Calculated properties

Within DFT-r2SCAN, Cu4Zr2Te5S [Cm] (+4.5% biaxial strain in the (001) plane) is found to have a volume of 25.9 Å³ per atom. Mn2HfZr2S8 [C2/m, monoclinic] was studied in HSE03, where its largest local magnetic moment (spin contribution) equals 4.392 Bohr magnetons. As measured, unstrained ZrPtGe (Pnma) has a volume of 16.91 Å³/atom (295 K, diffraction). Within PET-OMat-S (machine-learned potential), ZrPtGe [Pnma, orthorhombic] (+0.5% (001) biaxial strain) is found to have a volume of 17.5 Å³ per atom. Within vdW-DF, Co2Pt2Cu3 [C2/m, monoclinic] is found to have a net spin moment of 0.54 μB/atom. Within DFT-r2SCAN, BaPd2 [P6/mmm, hexagonal] is found to have an elastic stiffness coefficient c33 of 74.82 GPa, an elastic stiffness coefficient c44 of 17.92 GPa, a Poisson's ratio (Voigt–Reuss–Hill average) of 0.337, a longitudinal acoustic velocity (polycrystalline average) of 3.485 km s⁻¹, a S-wave velocity of the polycrystalline material of 1.726 km s⁻¹ and a Debye temperature from elastic constants of 194.8 K. KOsOCl4 [C2/m, monoclinic] was studied in DFT (LDA), where its average DOS within approximately ±0.2 eV of the Fermi level equals 0.926 states/eV per atom and its largest local magnetic moment (spin contribution) equals 0.001 Bohr magnetons. Cu4S3 [I41/amd] was studied in PET-OMat-S (machine-learned potential), where its volume equals 19.4 Å³ per atom. Within DFT-r2SCAN, NbNi5 [F-43m, cubic] (P = 6 GPa) is found to have a length of lattice vector a of 6.475 Å, a calculated density of 9.454 g/cm^3, an average nearest-neighbour interatomic distance of 2.413 Å, a smallest first-neighbour distance of niobium of 2.686 Å, a distance from Nb to its farthest first-shell neighbor of 2.804 Å and a volumetric strain of -2.403 %. Eu2MnH6 [P-3m1, trigonal] was studied in LDA+U, where its net spin moment equals 1.66 μB/atom. NaLiZnTe2 [P3m1, trigonal] (+1.5% (0001) biaxial strain) was studied in PET-OMAD-S (machine-learned potential), where its volume equals 26.0 Å³ per atom. Within TM, LaAu4Pb3 [P4/mmm] (remark: doubtful) is found to have an average DOS within approximately ±0.2 eV of the Fermi level of 0.343 states/eV per atom. MnFeCo4Ga2 [R3m, rhombohedral] (+2.4% (11-20) biaxial strain) was studied in DFT-PBEsol, where its average DOS within approximately ±0.4 eV of the Fermi level equals 0.619 states/eV per atom, its spin polarization near EF equals 22.55 %, its largest local magnetic moment (spin contribution) equals 2.844 Bohr magnetons, its strain energy per atom equals 15.41 meV/atom and its average in-plane stress (tensile positive) equals 8.651 GPa.